{"formula": "AlYSc2N4", "sg": "Pmmm, #47", "xc": "PBEsol", "volume [Å³ per atom]": 11.3}
{"formula": "AuPb3Ag3Sb", "sg": "Pmm2, #25", "xc": "r2SCAN", "volume [Å³ per atom]": 25.3}
{"formula": "B11 AgTi", "sg": "P4/nmm, #129", "xc": "EAM (force field)", "volume [Å³ per atom]": 17.7, "lab value": "AgTi (P4/mmm): volume = 17.17 Å³/atom (diffraction)"}
{"formula": "Ba2GeSi", "sg": "Amm2", "xc": "MACE-MPA-0 (machine-learned potential)", "volume [Å³ per atom]": 32.6}
{"formula": "α-HgS", "xc": "PBEsol", "volume [Å³ per atom]": 23.0, "lab value": "volume = 23.55 Å³/atom (diffraction)"}
{"formula": "TiNbO4", "sg": "Cmmm", "xc": "MACE-MPA-0 (machine-learned potential)", "volume [Å³ per atom]": 11.5}
{"formula": "MgGeCSe", "sg": "Pmm2", "xc": "rSCAN", "volume [Å³ per atom]": 18.1}
{"formula": "Mo3W", "sg": "P4/mmm, #123", "xc": "EAM (force field)", "volume [Å³ per atom]": 15.8}
{"formula": "Co3Mn", "sg": "Pm-3m, #221", "xc": "PBE", "remark": "doubtful: the run may have ended in a false, metastable or unconverged electronic or spin state", "volume [Å³ per atom]": 10.3}
{"formula": "zinc-blende AlP", "sg": "F-43m", "xc": "PBEsol", "volume [Å³ per atom]": 20.4}
{"formula": "GaBAl6N8", "sg": "Pm, #6", "xc": "PET-OMAD-S (machine-learned potential)", "volume [Å³ per atom]": 10.0}
{"formula": "α-SnO", "sg": "P4/nmm", "xc": "LDA", "volume [Å³ per atom]": 17.0, "lab value": "volume = 18.13 Å³/atom (296 K, diffraction)"}
{"formula": "GaInTe2", "sg": "I222, #23", "xc": "PBE", "volume [Å³ per atom]": 31.3}
{"formula": "SnS", "sg": "Pnma, #62", "xc": "PBE", "volume [Å³ per atom]": 25.9, "lab value": "volume = 24.19 Å³/atom (diffraction)"}
{"formula": "Mo3Se2S4", "sg": "P1, #1", "xc": "PET-MAD-S 1.6+D3(BJ) (machine-learned potential)", "volume [Å³ per atom]": 18.8}
{"formula": "SnGeSi4O12", "sg": "C2", "xc": "PBE", "volume [Å³ per atom]": 13.9}
{"formula": "Ti2ZrHfO8", "sg": "P1, #1", "xc": "PBEsol", "volume [Å³ per atom]": 10.5}
{"formula": "o-HfO2", "sg": "Pca2_1, #29", "xc": "SevenNet-0 (machine-learned potential)", "volume [Å³ per atom]": 11.2, "lab value": "HfO2 (P21/c): volume = 11.53 Å³/atom (diffraction)"}
{"formula": "ScAl2InO6", "sg": "R3", "xc": "PBEsol", "volume [Å³ per atom]": 10.0}
{"formula": "ferroelectric TaLiO3", "sg": "R3c, #161", "xc": "MACE-MPA-0 (machine-learned potential)", "volume [Å³ per atom]": 10.9, "lab value": "volume = 10.56 Å³/atom (diffraction)"}
{"formula": "inverse perovskite AuK3O", "xc": "PBE", "volume [Å³ per atom]": 30.3, "lab value": "volume = 28.78 Å³/atom (diffraction)"}
{"formula": "InScYN3", "sg": "C2/m, #12", "xc": "PET-OMat-S (machine-learned potential)", "volume [Å³ per atom]": 13.1}
{"formula": "Cu2Sn4CdCaO8", "sg": "I4mm, #107", "xc": "r²SCAN+D3(BJ)", "volume [Å³ per atom]": 14.5}
{"formula": "InAl5Ag6O12", "sg": "P-31m, #162", "xc": "PBEsol", "volume [Å³ per atom]": 11.5}